We ran vdW-DF-cx on D0a NbNi3 (+1.2% equibiaxial strain in (010)) and found that its cell volume per atom is 12.2 Å³/atom. Experimentally, unstrained NbNi3 (Pmmn) has a volume of 12.44 Å³/atom (diffraction).
We ran PET-OMAD-S (machine-learned potential) on cubic As1 Pb2 S6 Sc1 in No. 225 (remark: without LO-TO splitting) and found that its ω_max(Γ) is 389 cm-1.
When Ba2TiSnO6 in P4/mmm (-1% uniaxial strain along [001]) is calculated with r2SCAN+rVV10, the effective mass of electrons is 0.39 m_0.
We ran DFT (PBEsol) on CdZnO2 in P3m1 (-1% biaxial strain in the (0001) plane) and found that its lattice parameter a is 3.346 Å, its lattice constant c is 5.691 Å, its density ρ is 6.314 g cm⁻³, its nearest-neighbor distance averaged over all atoms is 2.013 Å, its shortest Zn–X distance (X in the first shell) is 1.935 Å and its longest Zn bond length in the first coordination shell is 2.023 Å.
When a two-dimensional structure of S1 Se3 Ti2 (biaxially strained in plane by +1.5%) is calculated with DFT (r2SCAN), the elastic strain energy is 4.532 meV atom⁻¹ and the average in-plane stress σ_2D (+ tensile, − compressive) is 1.629 N/m.
We ran PET-MAD-S 1.6 (machine-learned potential) on rhombohedral As2 B4 Ga1 N3 in No. 160 and found that its heat of formation is -0.12 eV/atom.
When LaFe2P2 in I4/mmm (at 2.5 GPa) is calculated with DFT (PBEsol), the lattice parameter a is 3.774 Å, the lattice constant c is 10.53 Å, the density ρ is 6.918 g cm⁻³, the nearest-neighbor distance averaged over all atoms is 2.358 Å and the La-site bond length averaged over the 22 nearest neighbours is 3.325 Å. As measured, LaFe2P2 (I4/mmm) at ambient pressure has a = 3.838, c = 11.006 Å (295 K).
When cubic gold in No. 225 is calculated with DFT (PBEsol), the electronic density of states near the Fermi level (within about 0.2 eV) is 0.283 states/eV per atom, the avg. Fermi velocity v_F is 13.38 10⁵ m/s, the shear modulus (VRH average) is 24.59 GPa, the polycrystalline Young's modulus (Hill) is 70.50 GPa, the C12 is 168.0 GPa and the C44 is 36.62 GPa. When it is measured, the shear modulus is 27 GPa (approximate value), the Young's modulus is 77 GPa (293 K), the C12 is 157 GPa (fcc) and the C44 is 42 GPa (cubic, single crystal, 296.5 K).
We ran optB88-vdW on ZrPtSi in F-43m (on the lattice of TiPtSi) and found that its theoretical bandgap energy is 1.59 eV.
We ran DFT (PBE) on orthorhombic yttrium niobate in No. 31 and found that its cell volume per atom is 13.2 Å³/atom. As measured, YNbO4 (C2/c) has a volume of 12.22 Å³/atom (diffraction).
When tetragonal Ga1 Pb1 in No. 119 is calculated with PET-MAD-S 1.6 (machine-learned potential), the heat of formation is 0.20 eV/atom.
We ran EAM (force field) on rhombohedral nickel trialuminide in No. 166 (remark: doubtful: it relaxed to a cell whose proportions differ from the given one's by over 8%) and found that its cell volume per atom is 15.3 Å³/atom.